crystal; space group; system; theory; remark; result; experiment
Sc8Si3Te4Se; R-3m; neutral Te-on-Si antisite, 32-atom cell; GGA-PBEsol; -; density of states N(E) averaged over approximately EF ± 0.4 eV 0.404 states/eV per atom; -
VH4O2Cl2; C2/m; -; HSE; "not the ground state; doubtful: it relaxed to a cell whose proportions differ from the given one's by over 8%"; "theoretical largest spacing between adjacent energy levels near the Fermi level 3.787 eV; theoretical gap between the highest occupied and lowest unoccupied levels 3.787 eV; largest atomic spin magnetic moment 2.431 μB"; -
K2MoO3S; P-1, #2; F_S defect, site fraction 1/4; GGA-PBEsol; doubtful: it relaxed to a cell whose proportions differ from the given one's by over 8%; substitution energy -1.38 eV; -
ordered Mg0.5Zn0.5O; Pmma, #51; (100) facet, film thickness 14.8 Å; vdW-DF2; -; theoretical band-gap energy 2.38 eV; Mg0.5Zn0.5O (alloy, P63mc): band gap 4.5 eV (film)